Compound	Space group	System	Functional	Remark	Result	experiment
FePdSb₄	P2₁/c, no. 14	-	GGA-PBEsol	-	enthalpy of formation -0.16 eV atom⁻¹	-
Ti₃Ta₂NbRu₆	I4/mmm, no. 139	neutral antisite Ta on the Ti sublattice (site 1 of 2), 24-site supercell	HSE03	-	N(E) within ~0.4 eV of EF 0.911 states/eV per atom	-
PbSn₅SeS₅	P1, no. 1	-	r²SCAN	doubtful: it relaxed to a cell whose proportions differ from the given one's by over 8%	me* 0.41 m_0	-
LaCuO₃	Pbcm, no. 57	(010) face, t_film = 19.0 Å	WC	-	calculated smallest direct gap 0.701 eV	-
thortveitite-type Sc₂Ge₂O₇	-	Ir-for-Ge substitution, site fraction 1/6	r²SCAN	-	calculated largest gap near EF 1.326 eV; calculated energy separation between the highest filled and lowest empty states 1.105 eV	-
In₄Ga₂PAs₅	Pmm2, no. 25	neutral vacancy on the In sublattice (site 1 of 4), 24 atoms per supercell, pure elements as reference	LDA	doubtful: it includes the strain energy of another functional's geometry	defect formation energy 3.58 eV	-
In2GaAs3	P21	neutral Ga-on-In antisite (site 2 of 2), 24-atom cell, from the pure elements	HSE06	doubtful: it includes the strain energy of another functional's geometry	defect formation energy -0.14 eV	-
ordered Mg₀.₅Zn₀.₅La	P4/mmm, no. 123	(110) face, t_film = 10.7 Å	r²SCAN	-	calculated band gap Eg 0.00 eV	-
YTaO₄	I4₁md, no. 109	(110) face, t_film = 9.8 Å	HSE06	-	calculated smallest direct gap 5.460 eV	bulk YTaO4 (C2/c): optical gap = 5.0 eV (single crystal, absorption edge from Tauc plots of polarized transmittance)
Zr5C2N3	I4/mmm	(110) surface, 6.9 Å film	SOGGA	doubtful: it includes the strain energy of another functional's geometry	surface formation energy 1.74 J m⁻²	-
K2CuVS4	Fddd	(100) surface, 4.0 Å film	SevenNet-l3i5 (machine-learned potential)	-	surface formation energy 0.76 J m⁻²	-
V₂RuSi₂	P4/mbm, no. 127	-	SG4	-	N(E) within ~0.4 eV of EF 0.940 states/eV per atom	-
Rh2Pt	I4/mmm	(101) surface, 10.5 Å film	r²SCAN	-	N(E) within ~0.2 eV of EF 1.513 states/eV per atom	-
Cr₄SbSe₈	R-3m, no. 166	S-for-Se substitution (3-fold site), site fraction 1/16	GGA-PBEsol	-	lattice parameter a 7.124 Å; c 19.85 Å; ⟨d⟩ from the doped site to its 3 NNs 2.352 Å; atomic volume change ΔΩ/Ω0 -0.275 %	-
tetragonal Sr₂CoOsO₆	-	(100) face, t_film = 8.2 Å	GGA-PBEsol	doubtful	net magnetization 0.21 Bohr magnetons per atom	-
FeBiO4	Cmmm	neutral Bi-on-Fe antisite, 24-atom cell	r²SCAN	-	N(E) within ~0.4 eV of EF 0.136 states/eV per atom; spin polarisation near the Fermi level -44.60 %; net magnetic moment of the simulation cell (spin only) 14.02 μ_B; maximum spin magnetic moment on a single atom 4.012 μ_B	-
FeWO4Cl	P4/nmm	sheet, 1 layer	r2SCAN+rVV10	not the ground state	maximum spin magnetic moment on a single atom 3.952 μ_B	-
HgTl₄S₂	P-1, no. 2	-	r²SCAN	doubtful	me* 0.23 m_0	-
In₄Al₃P₇	R3m, no. 160	neutral vacancy on the P sublattice (site 5 of 7), 42-site supercell	r2SCAN+D3(BJ)-ATM	doubtful: the moment doesn't fit the electron count, so bands are partly filled on this k-mesh	net magnetic moment of the simulation cell (spin only) 0.625 μ_B; maximum spin magnetic moment on a single atom 0.041 μ_B	-
cubic CaSiO₃ perovskite	Pm-3m, no. 221	Pd-for-Ca substitution, Pd doping level: 25%	r²SCAN	doubtful: the cells may differ in a second way, such as a distortion that only some of them made, so their differences needn't come from the stated change	lattice parameter a 3.585 Å; ⟨d⟩ from the doped site to its 12 NNs 2.569 Å; atomic volume change ΔΩ/Ω0 0.855 %	-
SrZn2F6	P-31m	-	LDA+U	-	calculated band gap Eg 5.29 eV	-
Sc₃NiCu₂	Cmmm, no. 65	neutral antisite Sc on the Ni sublattice, 24 atoms per supercell, pure elements as reference	MACE-MPA-0 (machine-learned potential)	-	defect formation energy 2.05 eV	-
MnCoFe₃Ni₃	I4mm, no. 107	-	GGA-PBEsol	-	N(E) within ~0.4 eV of EF 1.322 states/eV per atom; spin polarisation near the Fermi level -1.58 %; maximum spin magnetic moment on a single atom 2.773 μ_B	-
Ba₈Sr₆Ir	R-3, no. 148	La-for-Ba substitution (12-fold site), site fraction 1/16	r²SCAN	-	lattice parameter a 11.71 Å; c 21.68 Å; ⟨d⟩ from the doped site to its 12 NNs 4.370 Å; atomic volume change ΔΩ/Ω0 -2.088 %	-
ScPt₉Sn₂	P4/mmm, no. 123	neutral vacancy on the Pt sublattice (site 3 of 4), 24-site supercell	r²SCAN	-	N(E) within ~0.4 eV of EF 0.477 states/eV per atom	-
ordered CdS₀.₂Te₀.₈	Cm, no. 8	neutral vacancy on the Cd sublattice (site 3 of 5), 30 atoms per supercell, pure elements as reference	r²SCAN	-	defect formation energy 2.95 eV	-
MnSnSe₄	C2/m, no. 12	neutral vacancy on the Se sublattice (next to 2 Mn and 1 Sn), 36-site supercell	BEEF-vdW	-	N(E) within ~0.4 eV of EF 0.283 states/eV per atom; spin polarisation near the Fermi level 17.23 %; net magnetic moment of the simulation cell (spin only) 18.64 μ_B; maximum spin magnetic moment on a single atom 3.490 μ_B	-
D024 TiPt3	P63/mmc	Mg substituting for Ti (site 2 of 2), 1 in 12	r²SCAN	-	substitutional energy 0.38 eV	-
Ni₂CuAuTe₈	C2/m, no. 12	-	GGA-PBEsol	-	enthalpy of formation -0.15 eV atom⁻¹	-
HfTaS₂Se₂	P-3m1, no. 164	Cl-for-Se substitution, site fraction 1/8	r2SCAN+D3(BJ)	-	N(E) within ~0.4 eV of EF 0.292 states/eV per atom	-
TiNbFe₄	F-43m, no. 216	neutral antisite Fe on the Ti sublattice, 24-site supercell	r²SCAN	doubtful	mean radial displacement of the defect's first coordination shell (positive outward) -0.020 Å; largest host-atom relaxation distance 0.078 Å	-
L12 CrPt3	Pm-3m	Al substituting for Cr, 1 in 8	r²SCAN	-	substitutional energy -1.53 eV	-